Within GGA-PBEsol, the (001) surface of WGeSi in C2/m (6.0 Å film) is found to have a surface energy of 1.71 J m-2.
TaTi3Si4 in Pmmm was studied in AM05, where its density of electronic states g(E) within roughly 0.4 eV on either side of the Fermi level equals 0.608 states/eV per atom.
A sheet of Sn3S2Se4 in Cm (1 layer) was studied in r2SCAN+rVV10 (remark: doubtful), where its electron affinity χ equals 5.16 eV.
Within PBE+D3(BJ), a two-dimensional crystal of Al<sub>2</sub>TeSe in No. 160 (3-layer-thick film) (remark: doubtful) is found to have an electron affinity χ of 3.79 eV.
Within GGA-PBEsol, the (100) surface of NiCu<sub>2</sub> in No. 71 (6.2 Å slab) (remark: doubtful) is found to have a density of electronic states g(E) within roughly 0.2 eV on either side of the Fermi level of 0.683 states/eV per atom.
The (010) surface of BiSb3S2Te4 in Cm (8.3 Å film) was studied in r2SCAN+D3(BJ) (remark: doubtful: it includes the strain energy of another functional's geometry), where its surface energy equals 0.36 J m-2.
Within SevenNet-0 (machine-learned potential), Fe<sub>4</sub>Ni in No. 69 is found to have a cell volume per atom of 11.4 A^3/atom.
A neutral Hf vacancy defect in Hf<sub>3</sub>TiO<sub>8</sub> in No. 215 (24 atoms per supercell, pure elements as reference) was studied in GGA-PBEsol, where its formation energy E<sub>f</sub> equals 16.96 eV.
Within DFT-LDA, a neutral Cu interstitial in Si<sub>4</sub>C<sub>3</sub>Ge in No. 25 (calculated in a cell of 32 atoms) is found to have a density of electronic states g(E) within roughly 0.4 eV on either side of the Fermi level of 0.096 states/eV per atom.
Measurements on bulk InGaZnO4 (R-3m) find a band gap of 3.27 eV (powder, optical gap). Within revPBE+D3, the (11-20) surface of InGaZnO<sub>4</sub> in No. 160 (6.6 Å slab) is found to have a calculated band-gap energy of 1.79 eV.
Ge replacing Ga (site 1 of 2) in In<sub>2</sub>Ga<sub>2</sub>Se<sub>3</sub>Te in No. 156 (dopant: Ge, 12.5%) was studied in PBE+D3(BJ) (remark: doubtful: the moment doesn't fit the electron count, so bands are partly filled on this k-mesh), where its total spin moment m<sub>s</sub> of the cell equals 0.667 μ_B and its largest atomic spin magnetic moment equals 0.107 μ_B.
Within HSE, the (010) surface of cotunnite-type CaH2 in Pnma (7.1 Å film) (remark: doubtful: the step to a band edge, which was taken from another method's bands, may not hold here) is found to have a calculated band-gap energy of 3.90 eV.
Within GGA-PBEsol, Ti<sub>3</sub>VMn<sub>4</sub>B<sub>4</sub> in No. 38 is found to have a mass density of 6.409 g/cm3, an average nearest-neighbor distance ⟨d<sub>NN</sub>⟩ of 2.153 Å, a cell parameter a of 4.364 Å, a cell parameter along the b axis of 7.595 Å, a unit-cell edge length c of 7.153 Å and an average distance between V and its 15 nearest neighbours of 2.557 Å.
The (100) surface of GaAl<sub>2</sub>P<sub>3</sub> in No. 119 (3.9 Å slab) was studied in PBE+D3 (remark: doubtful: it includes the strain energy of another functional's geometry), where its surface energy equals 0.89 J m-2.
The (11-20) surface of LiFeO<sub>2</sub> in No. 166 (5.6 Å slab) was studied in GGA-PBEsol (remark: doubtful), where its electron spin polarization in an energy window around E<sub>F</sub> equals -70.76 %.
Within r²SCAN, Mn<sub>2</sub>IrCoGe<sub>2</sub> in No. 187 is found to have a density of electronic states g(E) within roughly 0.4 eV on either side of the Fermi level of 0.483 states/eV per atom, an electron spin polarization in an energy window around E<sub>F</sub> of -15.50 % and a largest atomic spin magnetic moment of 3.516 μ_B.
A two-dimensional crystal of TlGaSeTe in No. 186 (1 ML) was studied in PBE+D3(BJ), where its density of electronic states g(E) within roughly 0.2 eV on either side of the Fermi level equals 0.083 states/eV per atom.
GaBP<sub>2</sub> in No. 115 was studied in HSE06@PBE, where its calculated band-gap energy equals 1.06 eV.
Within rev-vdW-DF2, a sheet of GeBiSbTe4 in R3m (1 layer) is found to have a VBM depth below vacuum of 5.26 eV.
The (010) surface of AgTlSe in No. 62 (4.7 Å slab) was studied in HSE06@PBE, where its calculated lowest direct bandgap equals 1.750 eV.
Within GGA-PBE, HfZrTi<sub>2</sub>Si<sub>8</sub> in No. 8 (remark: doubtful: it includes the strain energy of another functional's geometry) is found to have a ZrTiSi<sub>4</sub>–HfTiSi<sub>4</sub> mixing energy (Amm2 endmembers as reference) of -0.011 meV atom⁻¹.
When Si0.5Ge0.5 (alloy, amorphous) is measured, the optical gap is 1.43 eV (film, hydrogenated a-Si,Ge:H, about 50 at.% Ge, magnetron sputtered, Tauc plot). Within DFT-LDA, zinc-blende SiGe is found to have a calculated band-gap energy of 0.56 eV.
A neutral Si vacancy defect (site 1 of 4) in GeSi<sub>2</sub>N<sub>4</sub> in No. 6 (28 atoms per supercell, pure elements as reference) was studied in r²SCAN (remark: doubtful: it includes the strain energy of another functional's geometry), where its formation energy E<sub>f</sub> equals 11.80 eV.
Within r²SCAN, the (100) surface of Ba<sub>2</sub>SnPbO<sub>6</sub> in No. 87 (8.9 Å slab) is found to have a VBM depth below vacuum of 6.12 eV.
The (110) surface of thortveitite-type Cd<sub>2</sub>As<sub>2</sub>O<sub>7</sub> (5.5 Å slab) was studied in GGA-PBEsol, where its surface energy equals 0.57 J m-2.
Experimentally, BaTiO3 (R3m) has a volume of 12.83 Å³/atom (diffraction). Within PBEsol+U, rhombohedral BaTiO<sub>3</sub> (remark: doubtful: this method may have relaxed the cell to another structure than the given one) is found to have a cell volume per atom of 12.8 A^3/atom.
Experimentally, Cu0.2Au0.8 (alloy) has a mean surface energy of 1.14 J/m² (1123 K). Within r²SCAN, the (10-11) surface of Au<sub>4</sub>Cu in No. 166 (10.1 Å slab) (remark: doubtful: it includes the strain energy of another functional's geometry) is found to have a surface energy of 1.11 J m-2.
HfZr<sub>3</sub>Se<sub>2</sub>S<sub>6</sub> in No. 5 was studied in r²SCAN (remark: doubtful), where its hole effective mass (harmonic mean over directions) equals 0.815 m0.
Sc4AlGaN6 in Cm was studied in PET-OMAD-S (machine-learned potential), where its isotropic aggregate V<sub>S</sub> equals 5.280 km s⁻¹ and its Debye temperature from elastic constants equals 798.4 K.
Within MACE-MPA-0 (machine-learned potential), Ti<sub>2</sub>CO<sub>2</sub> in No. 119 (remark: doubtful: it relaxed to a cell whose proportions differ from the given one's by over 8%) is found to have a cell volume per atom of 12.2 A^3/atom.
Within GGA-PBE, the (100) surface of CoNiGe<sub>2</sub> in No. 31 (6.8 Å slab) is found to have a calculated band-gap energy of 0.00 eV.
A neutral In-on-As antisite defect (site 1 of 3) in In<sub>4</sub>PAs<sub>3</sub> in No. 156 (32 atoms per supercell, pure elements as reference) was studied in PBE+D3(BJ) (remark: doubtful: it includes the strain energy of another functional's geometry), where its formation energy E<sub>f</sub> equals 1.79 eV.